* rhombohedral TaZrN$_2$ (R$\bar{3}$m), at 6 GPa: PBEsol length of lattice vector a 3.134 Å, lattice parameter c 15.35 Å, calculated density 11.46 g/cm3, average nearest-neighbor distance 2.198 Å, mean bond length between the Ta site and its 6 nearest neighbours 2.180 Å
* w-indium mononitride: PBEsol length of lattice vector a 3.537 Å, lattice parameter c 5.714 Å, calculated density 6.912 g/cm3, average nearest-neighbor distance 2.156 Å; vs expt.: a = 3.545, c = 5.703 Å (wurtzite, 298 K), density 6.88 g/cm³ (wurtzite, 300 K)
* cubic PtZrSi (F$\bar{4}$3m): PBE length of lattice vector a 6.126 Å, calculated density 9.082 g/cm3, average nearest-neighbor distance 2.653 Å, shortest center-to-vertex distance in the Si coordination polyhedron 2.653 Å, largest Si–ligand distance in the first coordination shell 2.653 Å
* MgNiO2 (R-3m), +2.4% biaxial strain in the (0001) plane: PBEsol length of lattice vector a 3.051 Å, lattice parameter c 13.90 Å, calculated density 5.112 g/cm3, average nearest-neighbor distance 2.106 Å, shortest center-to-vertex distance in the Ni coordination polyhedron 2.105 Å, largest Ni–ligand distance in the first coordination shell 2.105 Å
* monoclinic Sn$_3$HfS$_8$ (P2/m), -0.5% (001) biaxial strain: PBE+D3(BJ) length of lattice vector a 6.321 Å, b lattice parameter 3.626 Å, lattice parameter c 11.65 Å, calculated density 4.920 g/cm3, average nearest-neighbor distance 2.560 Å, shortest center-to-vertex distance in the Sn coordination polyhedron 2.559 Å
* trigonal Ga$_3$InTe$_4$ (P3m1), +3% (0001) biaxial strain: PBE+D3(BJ) length of lattice vector a 4.258 Å, lattice parameter c 16.37 Å, calculated density 5.391 g/cm3, average nearest-neighbor distance 2.648 Å, shortest center-to-vertex distance in the Te coordination polyhedron 2.731 Å, largest Te–ligand distance in the first coordination shell 2.837 Å
* L21 FeCo$_2$Si: PBE length of lattice vector a 5.621 Å, calculated density 7.548 g/cm3, average nearest-neighbor distance 2.434 Å; vs expt.: a = 5.66 Å (L2_1, single crystal, Laue diffraction)
* orthorhombic PtTiSi (Pnma): PBEsol length of lattice vector a 6.303 Å, b lattice parameter 3.778 Å, lattice parameter c 7.327 Å, calculated density 10.32 g/cm3, average nearest-neighbor distance 2.463 Å; vs expt.: a = 6.335, b = 3.801, c = 7.336 Å (powder XRD, on the paper's own axes)
* tetragonal niobium monophosphide (I4$_1$md), +0.5% (001) biaxial strain: PBEsol length of lattice vector a 3.337 Å, lattice parameter c 11.24 Å, calculated density 6.571 g/cm3, average nearest-neighbor distance 2.522 Å, shortest center-to-vertex distance in the Nb coordination polyhedron 2.522 Å, largest Nb–ligand distance in the first coordination shell 2.532 Å; vs expt.: unstrained NbP (NbP type, room-temperature phase, I41md): a = 3.325, c = 11.38 Å; unstrained NbP (tetragonal, I41md): density 6.5 g/cm³ (298 K)
* rhombohedral VNbTi$_2$N$_4$ (R3m), -3% (10$\bar{1}$0) biaxial strain: PBEsol length of lattice vector a 3.015 Å, lattice parameter c 28.45 Å, calculated density 6.770 g/cm3, average nearest-neighbor distance 2.054 Å, shortest center-to-vertex distance in the N coordination polyhedron 2.016 Å, largest N–ligand distance in the first coordination shell 2.161 Å
* alpha-manganese monotelluride (P6$_3$/mmc), ferromagnetic order: PBE length of lattice vector a 4.223 Å, lattice parameter c 5.912 Å, calculated density 6.639 g/cm3, average nearest-neighbor distance 2.851 Å; vs expt.: MnTe (hexagonal, P63/mmc): a = 4.15, c = 6.71 Å, density 6.2 g/cm³
* orthorhombic tantalum(V) oxide (Pbam): PBEsol length of lattice vector a 5.703 Å, b lattice parameter 11.96 Å, lattice parameter c 3.572 Å, calculated density 6.024 g/cm3, average nearest-neighbor distance 1.864 Å, shortest interatomic distance involving Ta 1.821 Å; vs expt.: Ta2O5 (rhombic): density 8.2 g/cm³
* monoclinic MoCrN$_2$ (Cm), -1.2% (100) biaxial strain: PBEsol length of lattice vector a 9.721 Å, b lattice parameter 5.464 Å, lattice parameter c 5.308 Å, calculated density 8.292 g/cm3, strain along the (100) plane normal 1.223 %
* monoclinic NbTaN$_2$ (Pm): r²SCAN length of lattice vector a 5.221 Å, b lattice parameter 2.912 Å, lattice parameter c 9.042 Å, calculated density 10.94 g/cm3, average nearest-neighbor distance 2.078 Å, lattice angle β of the conventional cell 90.00 deg
* orthorhombic VWHf$_2$O$_8$ (Cmmm), -1% (100) biaxial strain: r²SCAN length of lattice vector a 6.734 Å, b lattice parameter 6.696 Å, lattice parameter c 6.218 Å, calculated density 8.527 g/cm3, average nearest-neighbor distance 1.971 Å, shortest center-to-vertex distance in the Hf coordination polyhedron 2.020 Å
* monoclinic WZrBi$_2$O$_8$ (C2), +2.4% (010) biaxial strain: PBEsol length of lattice vector a 7.275 Å, b lattice parameter 10.98 Å, lattice parameter c 5.247 Å, calculated density 8.359 g/cm3, average nearest-neighbor distance 2.017 Å, shortest center-to-vertex distance in the Zr coordination polyhedron 2.018 Å
* TiNbRu4Al2 (R-3m), -1% biaxial strain in the (0001) plane: r²SCAN length of lattice vector a 4.273 Å, lattice parameter c 21.33 Å, calculated density 8.848 g/cm3, average nearest-neighbor distance 2.617 Å, shortest center-to-vertex distance in the Nb coordination polyhedron 2.625 Å, largest Nb–ligand distance in the first coordination shell 2.667 Å
* orthorhombic aluminum orthoniobate (Imm2), +1% (001) biaxial strain: PBE length of lattice vector a 3.859 Å, b lattice parameter 6.090 Å, lattice parameter c 8.719 Å, calculated density 2.980 g/cm3, average nearest-neighbor distance 1.841 Å, shortest center-to-vertex distance in the Al coordination polyhedron 1.794 Å
* orthorhombic H$_2$HgSiO$_4$ (Pmc2$_1$): r²SCAN length of lattice vector a 2.865 Å, b lattice parameter 4.748 Å, lattice parameter c 10.63 Å, calculated density 6.766 g/cm3, average nearest-neighbor distance 1.414 Å
* rhombohedral MgSiPAs (R3m), +3% (0001) biaxial strain: PBEsol length of lattice vector a 4.011 Å, lattice parameter c 19.92 Å, calculated density 2.841 g/cm3, average nearest-neighbor distance 2.371 Å, shortest center-to-vertex distance in the P coordination polyhedron 2.465 Å, largest P–ligand distance in the first coordination shell 2.585 Å
* hexagonal molybdenum sulfoselenide (P$\bar{6}$m2): PBE+D3(BJ) length of lattice vector a 3.212 Å, lattice parameter c 24.84 Å, calculated density 6.194 g/cm3, average nearest-neighbor distance 2.454 Å
* tetragonal TeMoO$_6$ (P4/mmm), at 2.5 GPa: r²SCAN length of lattice vector a 3.758 Å, lattice parameter c 7.510 Å, calculated density 5.003 g/cm3, average nearest-neighbor distance 1.877 Å
* rhombohedral Sc$_3$Y$_2$N$_5$ (R$\bar{3}$m): LDA length of lattice vector a 3.249 Å, lattice parameter c 39.79 Å, calculated density 5.240 g/cm3, average nearest-neighbor distance 2.279 Å, shortest center-to-vertex distance in the Y coordination polyhedron 2.356 Å, largest Y–ligand distance in the first coordination shell 2.356 Å
* Al6Ga2P7N (Cm): PBE length of lattice vector a 13.16 Å, b lattice parameter 7.576 Å, lattice parameter c 6.198 Å, calculated density 2.860 g/cm3, average nearest-neighbor distance 2.236 Å, lattice angle β of the conventional cell 90.13 deg
* monoclinic WHfO$_5$ (C2), +3.6% (100) biaxial strain: r²SCAN length of lattice vector a 12.67 Å, b lattice parameter 5.059 Å, lattice parameter c 5.774 Å, calculated density 8.155 g/cm3, average nearest-neighbor distance 1.902 Å, shortest center-to-vertex distance in the W coordination polyhedron 1.772 Å
* SnSiGe2 (Pmm2), -3% biaxial strain in the (010) plane: r²SCAN length of lattice vector a 4.001 Å, b lattice parameter 4.214 Å, lattice parameter c 17.01 Å, calculated density 5.074 g/cm3, average nearest-neighbor distance 2.464 Å, shortest center-to-vertex distance in the Sn coordination polyhedron 2.530 Å
* beta-disilver telluride (P2$_1$/c), +4.5% (001) biaxial strain: PBE length of lattice vector a 8.379 Å, b lattice parameter 4.734 Å, lattice parameter c 8.774 Å, calculated density 7.736 g/cm3, average nearest-neighbor distance 2.836 Å, shortest center-to-vertex distance in the Ag coordination polyhedron 2.799 Å; vs expt.: Ag2Te (monoclinic beta phase, P21/c): a = 8.162, b = 4.467, c = 8.973 Å (P21/c setting, on the paper's own axes); unstrained Ag2Te (hessite, P21/c): density 8.4 g/cm³ (calculated from X-ray cell)
* vacancy-ordered double perovskite cesium hexaiodotellurate(IV), uniaxial strain ε = +1% along [111]: PBEsol length of lattice vector a 11.63 Å, calculated density 4.875 g/cm3, average nearest-neighbor distance 3.192 Å, shortest center-to-vertex distance in the Te coordination polyhedron 2.934 Å, largest Te–ligand distance in the first coordination shell 2.934 Å, mean transverse normal strain -0.212 %; vs expt.: unstrained Cs2TeI6 (cubic, Fm-3m): a = 11.72 Å, density 4.7 g/cm³
* trigonal ZnCdMgO$_3$ (P3m1), -1% (0001) biaxial strain: PBEsol length of lattice vector a 3.068 Å, lattice parameter c 7.763 Å, calculated density 6.563 g/cm3, average nearest-neighbor distance 2.156 Å, shortest center-to-vertex distance in the Mg coordination polyhedron 2.111 Å, largest Mg–ligand distance in the first coordination shell 2.125 Å
* rhombohedral Mg$_6$Sb$_3$As (R$\bar{3}$m), at 1 GPa: r²SCAN length of lattice vector a 8.994 Å, lattice parameter c 11.50 Å, calculated density 3.624 g/cm3, average nearest-neighbor distance 2.715 Å, shortest center-to-vertex distance in the As coordination polyhedron 2.672 Å, largest As–ligand distance in the first coordination shell 2.672 Å
* trigonal CuAgCo (P3m1): PBEsol length of lattice vector a 2.639 Å, lattice parameter c 6.454 Å, calculated density 9.829 g/cm3, average nearest-neighbor distance 2.532 Å, shortest center-to-vertex distance in the Ag coordination polyhedron 2.639 Å, largest Ag–ligand distance in the first coordination shell 2.718 Å
* HfNbTi2Si4 (Pmmm), +1.5% biaxial strain in the (100) plane: PBEsol length of lattice vector a 3.573 Å, b lattice parameter 4.523 Å, lattice parameter c 7.685 Å, calculated density 6.411 g/cm3, average nearest-neighbor distance 2.597 Å, shortest center-to-vertex distance in the Hf coordination polyhedron 2.691 Å